Computed values

vdW-DF-cx run on LuAu2 [I4/mmm, no. 139] finished: ΔE_f = -0.88 eV/atom
HISS run on antifluorite K2Te, r2SCAN+rVV10 optimized structure finished: calculated smallest valence-to-conduction band separation at the same k-point = 3.32 eV
LAK run on rocksalt MgS [Fm-3m, no. 225] finished: frequency of the q = 0 transverse optical mode = 222 cm^-1; vs experiment: zone-centre TO phonon = 237 cm⁻¹ (NaCl type)
AM05 run on NaLuS2 [R-3m, no. 166] finished: cell parameter a = 3.865 angstrom, unit-cell edge length c = 19.921 angstrom; vs experiment: a = 3.891 Å (X-ray diffraction)
rVV10 run on chalcopyrite CuAlS2 [I-42d, no. 122] finished: average volume per atom = 19.0 Å3/atom; vs experiment: volume = 18.38 Å³/atom (diffraction)
revTPSS run on Ni3Si [Pm-3m, no. 221] finished: C33 = 365 GPa, C44 = 160 GPa, C66 = 160 GPa
DFT (PBEsol) run on jalpaite (Ag3CuS2) finished: average volume per atom = 17.1 Å3/atom; vs experiment: volume = 18.41 Å³/atom (diffraction)
DFT (PBE) run on bcc Cr finished: m_spin(Cr) = 1.02 Bohr magnetons; vs experiment: ordered moment = 0.4 μB (for Cr, bulk)
r²SCAN+D3 run on Ti2GaN [P63/mmc] finished: average volume per atom = 12.7 Å3/atom
G0W0 from PBE run on Hg7InS6Cl5 [P-1, no. 2], r2SCAN+rVV10 optimized structure finished: calculated smallest valence-to-conduction band separation at the same k-point = 2.57 eV
r²SCAN+rVV10 run on RbAuI3 [C2/m] finished: cell parameter a = 13.411 angstrom, b = 7.923 angstrom, unit-cell edge length c = 8.559 angstrom, β angle = 119.11 °; vs experiment: a = 13.447, b = 7.873, c = 8.767 Å (single crystal, 200 K, single-crystal X-ray diffraction, on the paper's own axes)
PBE0 run on ThOS [P4/nmm, no. 129], r²SCAN-relaxed geometry finished: calculated smallest valence-to-conduction band separation at the same k-point = 2.74 eV; vs experiment: band gap = 2.22 eV (single crystal, single-crystal optical absorption)
PBE+D3 run on Ni2VGa [Fm-3m, no. 225] finished: ΔE_f = -0.31 eV/atom
PBE+D3 run on tetragonal scheelite BiVO4 [I41/a] finished: average volume per atom = 12.8 Å3/atom; vs experiment: BiVO4 (Pbcn): volume = 13.44 Å³/atom (diffraction)
HSE06+D3 run on Er3Al5O12 garnet finished: ΔE_f = -3.52 eV/atom
r2SCAN meta-GGA run on HgSb4S8 [C2/c] finished: cell parameter a = 22.089 angstrom, b = 4.039 angstrom, unit-cell edge length c = 30.504 angstrom, β angle = 103.86 °
PBE+D3 run on cubic CaZrO3 finished: average volume per atom = 13.9 Å3/atom; vs experiment: volume = 12.99 Å³/atom (diffraction)
BEEF-vdW run on L12 FePt3 [Pm-3m] finished: average volume per atom = 15.2 Å3/atom; vs experiment: volume = 14.42 Å³/atom (diffraction)
SCAN run on Ti2AlN MAX phase finished: average volume per atom = 13.0 Å3/atom
r2SCAN meta-GGA run on Ag3VO4 [C2/c, no. 15] finished: ΔE_f = -1.24 eV/atom
HSE06+D3 run on gamma-Ni finished: net magnetization = 0.84 Bohr magnetons per atom; vs experiment: saturation moment per atom = 0.6 μB (fcc)
optB88-vdW run on L12 Zr3Al finished: isotropic shear modulus = 54.6 GPa, E_iso = 139 GPa, orientation-averaged Poisson's ratio = 0.273, C11 = 150 GPa, C12 = 78.0 GPa, C13 = 78.0 GPa; vs experiment: Young's modulus = 135 GPa (L1_2)
r²SCAN+rVV10 run on MnI2 [P-3m1, no. 164] (remark: in its own antiferromagnetic order) finished: net magnetization = 0.00 Bohr magnetons per atom
r2SCAN meta-GGA run on KAg2PS4 [I-42m, no. 121] finished: ΔE_f = -0.60 eV/atom
B3LYP run on Cd4P2I3 [Pbca] finished: calculated smallest valence-to-conduction band separation at the same k-point = 2.36 eV
r²SCAN+D3 run on GdB6 [Pm-3m, no. 221] finished: cell parameter a = 4.084 angstrom; vs experiment: a = 4.13 Å (CaB6 type (D21))
optB86b-vdW run on chalcopyrite AgAlSe2 [I-42d] finished: cell parameter a = 5.995 angstrom, unit-cell edge length c = 10.987 angstrom; vs experiment: a = 5.96 Å (chalcopyrite, 300 K)
PET-OMat (a learned potential that was trained on PBE), at its own relaxed structure and not DFT's run on Pd3Si [Pnma, no. 62] finished: ΔE_f = -0.60 eV/atom; vs experiment: formation enthalpy = -253 kJ/mol, or -0.655 eV/atom (298 K)
PBE0 run on SnNb2O6 [C2/c] finished: ΔE_f = -2.45 eV/atom
AM05 run on TbMnO3 [Pnma, no. 62] finished: average volume per atom = 11.1 Å3/atom; vs experiment: volume = 11.43 Å³/atom (diffraction)
RPBE run on chalcopyrite ZnSiP2 finished: C33 = 126 GPa, C44 = 67.5 GPa, C66 = 64.8 GPa
optB86b-vdW run on TiRh3 [Pm-3m] finished: average volume per atom = 14.0 Å3/atom; vs experiment: volume = 13.96 Å³/atom (diffraction)